Calculated properties

1. hexagonal HfAgSn (P-62m, #189): r²SCAN mass density 10.89 g/cc, average nearest-neighbor distance ⟨d_NN⟩ 2.816 Å, unit-cell parameter a 7.026 Å, lattice constant c 4.335 Å, avg. NN distance at the Hf site (15 neighbors) 3.296 Å
2. hexagonal HfSi2C3 (P63mc, #186): GGA-PBE mass density 6.097 g/cc, average nearest-neighbor distance ⟨d_NN⟩ 1.943 Å, unit-cell parameter a 3.231 Å, lattice constant c 16.31 Å, avg. NN distance at the Hf site (4 neighbors) 2.124 Å
3. cubic CuAl (Pm-3m, #221): GGA-PBEsol mass density 5.804 g/cc, average nearest-neighbor distance ⟨d_NN⟩ 2.562 Å, unit-cell parameter a 2.959 Å, avg. NN distance at the Cu site (8 neighbors) 2.562 Å [measured: CuAl (η, C2/m): density 5.31 g/cm³]
4. orthorhombic Nb3TaCN3 (Pmm2, #25): r²SCAN mass density 9.812 g/cc, average nearest-neighbor distance ⟨d_NN⟩ 2.192 Å, unit-cell parameter a 3.121 Å, lattice parameter b 4.417 Å, lattice constant c 6.307 Å, avg. NN distance at the Ta site (6 neighbors) 2.204 Å
5. orthorhombic MgCd2O3 (Imm2, #44): GGA-PBE mass density 5.391 g/cc, average nearest-neighbor distance ⟨d_NN⟩ 2.071 Å, unit-cell parameter a 3.475 Å, lattice parameter b 10.55 Å, lattice constant c 4.995 Å, avg. NN distance at the Cd site (4 neighbors) 2.229 Å
6. tetragonal Sn5Cd3O8 (P4mm, #99): rev-vdW-DF2 mass density 5.963 g/cc, average nearest-neighbor distance ⟨d_NN⟩ 2.226 Å, unit-cell parameter a 3.944 Å, lattice constant c 18.95 Å, avg. NN distance at the Cd site (4 neighbors) 2.214 Å
7. hexagonal AlGeN2 (P63/mmc, #194): GGA-PBEsol mass density 4.801 g/cc, average nearest-neighbor distance ⟨d_NN⟩ 1.841 Å, unit-cell parameter a 3.031 Å, lattice constant c 11.10 Å, avg. NN distance at the Al site (6 neighbors) 2.010 Å
8. orthorhombic indium vanadate (Cmmm, #65): GGA-PBEsol mass density 5.688 g/cc, average nearest-neighbor distance ⟨d_NN⟩ 1.903 Å, unit-cell parameter a 6.583 Å, lattice parameter b 6.824 Å, lattice constant c 2.987 Å, avg. NN distance at the In site (6 neighbors) 2.129 Å [measured: InVO4 (phase not stated): density 4.61 g/cm³ (crystalline phase)]
9. orthorhombic ZrGe3O8 (C222, #21): GGA-PBEsol mass density 5.281 g/cc, average nearest-neighbor distance ⟨d_NN⟩ 1.911 Å, unit-cell parameter a 5.345 Å, lattice parameter b 9.593 Å, lattice constant c 5.361 Å, avg. NN distance at the Ge site (6 neighbors) 1.917 Å
10. rhombohedral Al2SeTe2 (R-3m, #166): PBE+D3(BJ) mass density 5.235 g/cc, average nearest-neighbor distance ⟨d_NN⟩ 2.692 Å, unit-cell parameter a 3.849 Å, lattice constant c 28.79 Å, avg. NN distance at the Al site (6 neighbors) 2.729 Å
11. orthorhombic RhAuCu2Zn4 (Pmmm, #47): GGA-PBEsol mass density 10.71 g/cc, average nearest-neighbor distance ⟨d_NN⟩ 2.594 Å, unit-cell parameter a 3.499 Å, lattice parameter b 5.481 Å, lattice constant c 5.567 Å, avg. NN distance at the Rh site (12 neighbors) 2.668 Å
12. Y4P2Te3 (P-6m2): r²SCAN mass density 4.772 g/cc, average nearest-neighbor distance ⟨d_NN⟩ 2.979 Å, unit-cell parameter a 9.000 Å, lattice constant c 3.970 Å, avg. NN distance at the Te site (4 neighbors) 2.914 Å
13. K2AgVS4 (Fddd): r²SCAN mass density 2.888 g/cc, average nearest-neighbor distance ⟨d_NN⟩ 2.490 Å, unit-cell parameter a 5.791 Å, lattice parameter b 13.01 Å, lattice constant c 22.29 Å, avg. NN distance at the V site (4 neighbors) 2.171 Å [measured: a = 5.807, b = 12.939, c = 22.296 Å (diffraction, on the paper's own axes)]
14. GaAlP2 (P3m1): GGA-PBEsol mass density 3.245 g/cc, average nearest-neighbor distance ⟨d_NN⟩ 2.360 Å, unit-cell parameter a 3.847 Å, lattice constant c 6.333 Å, avg. NN distance at the P site (4 neighbors) 2.362 Å
15. orthorhombic La2Sc4InGaN8 (Cmmm, #65): GGA-PBEsol mass density 5.949 g/cc, average nearest-neighbor distance ⟨d_NN⟩ 2.222 Å, unit-cell parameter a 6.815 Å, lattice parameter b 9.059 Å, lattice constant c 6.819 Å, avg. NN distance at the La site (6 neighbors) 2.414 Å
16. TiV4Mo (F-43m), -1.6% uniaxial strain along [001]: GGA-PBEsol mass density 6.867 g/cc, average nearest-neighbor distance ⟨d_NN⟩ 2.582 Å, minimum distance from V to its nearest neighbors 2.448 Å, first-shell V bond distance (max.) 2.488 Å, mean ε_trans 0.681 %
17. orthorhombic KLi2AuO2 (Ama2, #40): GGA-PBE mass density 4.886 g/cc, average nearest-neighbor distance ⟨d_NN⟩ 2.049 Å, unit-cell parameter a 5.782 Å, lattice parameter b 5.583 Å, lattice constant c 11.87 Å
18. ReRu (Pm-3m): GGA-PBEsol mass density 16.77 g/cc, average nearest-neighbor distance ⟨d_NN⟩ 2.644 Å, unit-cell parameter a 3.053 Å, shortest interatomic distance involving Ru 2.644 Å
19. CaCu5-type LaCo5 (P6/mmm): GGA-PBEsol mass density 8.720 g/cc, average nearest-neighbor distance ⟨d_NN⟩ 2.494 Å, unit-cell parameter a 4.928 Å, lattice constant c 3.926 Å, average distance from the Co site to its first coordination shell 2.437 Å [measured: density 7.983 g/cm³ (CaCu5 type, X-ray density), a = 5.105, c = 3.996 Å (CaCu5 type)]
20. monoclinic BiP6 (C2/m, #12): GGA-PBEsol mass density 5.095 g/cc, average nearest-neighbor distance ⟨d_NN⟩ 2.361 Å, unit-cell parameter a 10.72 Å, lattice parameter b 3.486 Å, lattice constant c 8.475 Å, lattice angle β of the conventional cell 125.7 °
21. W2Se3Te (P-3m1): rev-vdW-DF2 mass density 9.313 g/cc, average nearest-neighbor distance ⟨d_NN⟩ 2.582 Å, unit-cell parameter a 3.359 Å, lattice constant c 26.72 Å
22. orthorhombic RbKTe3 (Cmc21, #36): r²SCAN mass density 4.182 g/cc, average nearest-neighbor distance ⟨d_NN⟩ 3.146 Å, unit-cell parameter a 8.575 Å, lattice parameter b 11.31 Å, lattice constant c 8.310 Å, average distance from the Te site to its first coordination shell 2.813 Å
23. Na4H3F (Pm-3m), -1% uniaxial strain along [110]: GGA-PBEsol mass density 1.782 g/cc, average nearest-neighbor distance ⟨d_NN⟩ 2.363 Å, minimum distance from H to its nearest neighbors 2.363 Å, first-shell H bond distance (max.) 2.378 Å, mean ε_trans 0.196 %
24. monoclinic Pb6HgZnTe8 (P2/m, #10): GGA-PBE mass density 7.539 g/cc, average nearest-neighbor distance ⟨d_NN⟩ 2.953 Å, unit-cell parameter a 8.065 Å, lattice parameter b 4.665 Å, lattice constant c 15.28 Å, lattice angle β of the conventional cell 104.3 °
25. TiZr3O8 (Pmmm): r²SCAN mass density 5.896 g/cc, average nearest-neighbor distance ⟨d_NN⟩ 2.140 Å, unit-cell parameter a 3.565 Å, lattice parameter b 5.021 Å, lattice constant c 7.073 Å, avg. NN distance at the Ti site (8 neighbors) 2.124 Å
26. trigonal In3ScAl2N6 (P31m, #157): GGA-PBEsol mass density 5.414 g/cc, average nearest-neighbor distance ⟨d_NN⟩ 1.984 Å, unit-cell parameter a 5.863 Å, lattice constant c 5.433 Å, avg. NN distance at the Sc site (4 neighbors) 2.143 Å
27. hexagonal HgPbS2 (P-6m2, #187): rev-vdW-DF2 mass density 6.023 g/cc, average nearest-neighbor distance ⟨d_NN⟩ 2.602 Å, unit-cell parameter a 4.180 Å, lattice constant c 17.20 Å, avg. NN distance at the Pb site (3 neighbors) 2.739 Å
28. orthorhombic PbMnCl6 (Pmma, #51): rVV10 mass density 3.694 g/cc, average nearest-neighbor distance ⟨d_NN⟩ 2.597 Å, unit-cell parameter a 6.443 Å, lattice parameter b 10.76 Å, lattice constant c 6.159 Å, avg. NN distance at the Mn site (6 neighbors) 2.440 Å
29. AgBiCl4 (C2/m): PBE+D3(BJ) mass density 4.592 g/cc, average nearest-neighbor distance ⟨d_NN⟩ 2.725 Å, unit-cell parameter a 11.82 Å, lattice parameter b 4.035 Å, lattice constant c 7.048 Å, lattice angle β of the conventional cell 99.30 °
30. monoclinic Ga2SeS (Cm, #8): PBE+D3(BJ) mass density 4.484 g/cc, average nearest-neighbor distance ⟨d_NN⟩ 2.398 Å, unit-cell parameter a 15.82 Å, lattice parameter b 3.698 Å, lattice constant c 11.65 Å, lattice angle β of the conventional cell 125.3 °
31. body-centered tetragonal indium, biaxial ε_∥ = +3%, (001) plane: GGA-PBE mass density 6.767 g/cc, average nearest-neighbor distance ⟨d_NN⟩ 3.362 Å [measured: unstrained In (A6, I4/mmm): density 7.31 g/cm³ (298 K)]
32. trigonal Ga3P2As (P3m1, #156): GGA-PBEsol mass density 4.580 g/cc, average nearest-neighbor distance ⟨d_NN⟩ 2.367 Å, unit-cell parameter a 3.897 Å, lattice constant c 9.540 Å, avg. NN distance at the Ga site (4 neighbors) 2.386 Å